| formula | space group | case | theory | result | measured |
|---|---|---|---|---|---|
| monoclinic BaIn₄ | C2/m, No. 12 | - | r²SCAN | theoretical bandgap energy 0.00 eV | - |
| trigonal Ag₇Au₃Sb | P3m1, No. 156 | - | r²SCAN | bare intraband plasma frequency ħω_p 4.96 eV; unscreened plasma energy (minimum over polarisation directions) 4.55 eV; plasmonic quality factor −ε1/ε2 at 633 nm 1.3; opaque-surface solar absorptance α_sol 27 %; VLT (10 nm film) 35 %; width of the energy range where the principal components of Re ε differ in sign 0.00 eV | - |
| cubic Pb₂Sb₂O₇ | Fd3̄m, No. 227 | - | r²SCAN | mean atomic volume 14.0 A^3/atom | volume = 12.78 Å³/atom (diffraction) |
| monoclinic Ta₃NbRu | C2/m, No. 12 | - | r²SCAN | intensity reflection coefficient at 450 nm 57 %; intensity reflection coefficient at 550 nm 61 %; intensity reflection coefficient at 633 nm 63 %; intensity reflection coefficient at 650 nm 63 % | - |
| cubic LiVOsGe | F4̄3m, No. 216 | - | r²SCAN | energy offset between the first and second valence bands 0.00 eV | - |
| tetragonal Mg₃₀NiAlO₃₂ | P4/mmm, No. 123 | - | r2SCAN+U | hole effective mass along the c axis 17 m₀ | - |
| Nb2NiRuSn2 | I-42d | - | r²SCAN | average Bader volume per Nb atom 15.9 Å³; average Bader volume per Ni atom 16.2 Å³; average Bader volume per Ru atom 21.0 Å³; average Bader volume per Sn atom 21.7 Å³ | - |
| TlCu2TeSe | I4mm | - | r²SCAN | DOS at the Fermi level (SOC included) 0.28 per eV per atom | - |
| La6RuZn5 | Immm | - | r²SCAN | intensity reflection coefficient at 450 nm 58 %; intensity reflection coefficient at 550 nm 61 %; intensity reflection coefficient at 633 nm 58 %; intensity reflection coefficient at 650 nm 58 % | - |
| orthorhombic Mg₂Cu₂Al | Immm, No. 71 | - | r²SCAN | mean atomic volume 16.2 A^3/atom | - |
| Zr2AgSn | P4/mmm | - | r²SCAN | average partial charge on zirconium by Bader partitioning 1.02 e; average partial charge on silver by Bader partitioning -0.98 e; average partial charge on tin by Bader partitioning -1.06 e | - |
| orthorhombic YRhGe₃ | Pmn2₁, No. 31 | - | r²SCAN | average Bader volume per Y atom 15.7 Å³; average Bader volume per Rh atom 20.4 Å³; average Bader volume per Ge atom 20.1 Å³ | - |
| tetragonal ZrIrPt₂ | P4/mmm, No. 123 | - | r²SCAN | Re εr at 633 nm wavelength 10; imaginary permittivity ε″ at 633 nm 23 | - |
| Ca8As5H | I-4 | - | r2SCAN+rVV10 shifted to the HSE06 gap | theoretical absorption edge offset above Eg 0.30 eV; threshold energy for direct absorption of 10 per micrometer 2.62 eV; coefficient of direct absorption for 589 nm light 0.00 per μm; maximum theoretical PV efficiency for a 0.5-micrometer-thick absorber (direct absorption only) 14.4 % | - |
| tetragonal Zr₂GeAs₃ | P4̄m2, No. 115 | - | r²SCAN | E_form -0.89 eV per atom | - |
| triclinic Zn₂V₃O₈ | P1, No. 1 | - | r2SCAN+U | number of electrons in occupied 3d states per Zn atom 9.9; normalized first moment of the occupied Zn 3d projected density of states about the VBM -5.67 eV; number of electrons in occupied 3d states per V atom 2.9; normalized first moment of the occupied V 3d projected density of states about the VBM -3.59 eV; number of electrons in occupied 2p states per O atom 5.0; normalized first moment of the occupied O 2p projected density of states about the VBM -4.01 eV | - |
| tetragonal Ba₂LaFe₃O₈ | P4/mmm, No. 123 | - | r2SCAN+U | shortest Fe–O distance 1.83 angstrom; shortest La–O distance 2.51 angstrom; shortest Ba–O distance 2.75 angstrom | - |
| orthorhombic K₂EuMgSb₂ | Pmc2₁, No. 26 | - | r2SCAN+rVV10 | electron effective mass for density of states calculations 0.39 m₀; effective DOS Nc (T = 300 K) 6.2e+18 cm⁻³; energy of the next same-spin conduction band above the lowest conduction band 0.45 eV; energy of the opposite-spin conduction band minimum above the CBM 0.06 eV; effective mass of holes 4.5 m₀; hole density-of-states effective mass 3.6 m₀ | - |
| rhombohedral FeAl | R3̄m, No. 166 | - | r²SCAN | average Bader volume per Fe atom 16.2 Å³; average Bader volume per Al atom 10.1 Å³ | - |
| LiLa2ReO6 | P21/c | - | r²SCAN | number of electrons in occupied 5d states per La atom 1.1; normalized first moment of the occupied La 5d projected density of states about the VBM -4.81 eV; number of electrons in occupied 4f states per La atom 0.2; normalized first moment of the occupied La 4f projected density of states about the VBM -3.74 eV; number of electrons in occupied 5d states per Re atom 4.3; normalized first moment of the occupied Re 5d projected density of states about the VBM -4.87 eV | - |
| tetragonal Zr₃Se | I4̄, No. 82 | - | r²SCAN | average partial charge on zirconium by Bader partitioning 0.56 e; average partial charge on selenium by Bader partitioning -1.67 e | - |
| NaAc2PaSe6 | R3 | - | r2SCAN+rVV10 | average Bader volume per Na atom 9.2 Å³; average Bader volume per Ac atom 27.7 Å³; average Bader volume per Pa atom 19.8 Å³; average Bader volume per Se atom 38.5 Å³ | - |
| Nb3TeBr3Cl4 | P3m1 | - | HSE | theoretical bandgap energy 1.59 eV | - |
| Pd5SnTe | P4/mmm | 119Sn Mössbauer spectrum | r²SCAN | chemical isomer shift of tin relative to SnO₂ or CaSnO₃ 1.50 mm/s; Mössbauer quadrupole splitting of tin 0.27 mm/s; zz component of the Sn electric-field-gradient tensor in its principal axis system -3.20 ×10²¹ V/m²; EFG asymmetry (Sn) 0.00 | - |